First-principles data

Within DFT (PBE), ordered Ta0.5Nb0.5P (space group Pmm2, orthorhombic) (+1.6% uniaxial strain along [010]) is found to have an average DOS within approximately ±0.2 eV of the Fermi level of 0.165 states/eV per atom, a strain energy of 3.705 meV/atom and an applied uniaxial stress (σ > 0 for tension) of 4.570 GPa.
ordered Sn0.25Ge0.75O2 (space group Immm, orthorhombic) (+1.6% uniaxial strain along [010]) was studied in DFT (PBEsol), where its atomic volume equals 10.3 Å³/atom.
Within DFT (PBEsol), PdCu5Sn2 (space group Pm) (+1% uniaxial strain along [100], other dimensions held) is found to have an average DOS within approximately ±0.2 eV of the Fermi level of 0.303 states/eV per atom, a strain energy of 0.765 meV/atom and an applied uniaxial stress (σ > 0 for tension) of 1.772 GPa.
Within DFT (r2SCAN), RuCo3Si4 (space group R3, rhombohedral) is found to have an average DOS within approximately ±0.2 eV of the Fermi level of 0.457 states/eV per atom, a degree of spin polarisation around EF of -46.11 % and a largest atomic spin magnetic moment of 0.566 μB.
In experiments on FeF2 (amorphous), the saturation moment per atom is 1.3 μB (film, approximate; saturated at high field, below 21 K, magnetization). rutile FeF2 (space group P42/mnm, tetragonal) (+2% biaxial strain in the (001) plane) was studied in DFT (r2SCAN), where its net magnetic moment μ equals 0.00 μB per atom.
Within DFT (PBE), ordered PbGe0.5Sn0.5 (space group P3m1, trigonal) (at 4 GPa) is found to have a lattice constant a of 4.511 angstrom, a lattice parameter c of 7.554 angstrom, a density of 7.556 g/cm3 and a ⟨dNN⟩ of 2.709 angstrom.
Within DFT (PBEsol), PbTaSbO6 (space group F-43m, cubic) is found to have a ΔHf of -1.92 eV per atom.
In experiments on unstrained BaMgC2O6 (R-3m), a = 5.022, c = 16.752 Å (X-ray diffraction). In experiments on unstrained BaMgC2O6 (norsethite, R32), the density is 3.838 g/cm³ (powder, X-ray density). Within DFT (PBE), norsethite BaMgC2O6 (space group R-3m, rhombohedral) (+2.25% biaxial strain in the (10-10) plane) is found to have a lattice constant a of 5.060 angstrom, a lattice parameter c of 17.25 angstrom, a density of 3.607 g/cm3, a ⟨dNN⟩ of 1.542 angstrom, a shortest center-to-vertex distance in the Ba coordination polyhedron of 2.976 angstrom and a distance from barium to the furthest atom in its first coordination sphere of 3.375 angstrom.
Measurements on Ga0.75Al0.25N (alloy, amorphous) find an optical gap of 4.1 eV (film, from transmission cutoff near 300 nm, UV-visible transmission). ordered Ga0.75Al0.25N (space group R-3m, rhombohedral) was studied in B3LYP+D3(BJ)-ATM, where its calculated electronic band gap equals 2.90 eV.
Sr4AuInN2 (space group Amm2, orthorhombic) (+3.6% uniaxial strain along [100]) was studied in DFT (PBEsol), where its average DOS within approximately ±0.2 eV of the Fermi level equals 0.252 states/eV per atom, its strain energy equals 7.619 meV/atom and its applied uniaxial stress (σ > 0 for tension) equals 2.776 GPa.
YAlB2N4 (space group P3m1, trigonal) was studied in DFT (PBEsol), where its atomic volume equals 9.5 Å³/atom.
gamma-AlH3 (-4.5% biaxial strain in the (010) plane) was studied in PET-OMat-S+D3(BJ) (machine-learned potential), where its strain energy equals 12.23 meV/atom and its half-trace of the in-plane stress tensor (compression negative) equals -4.819 GPa.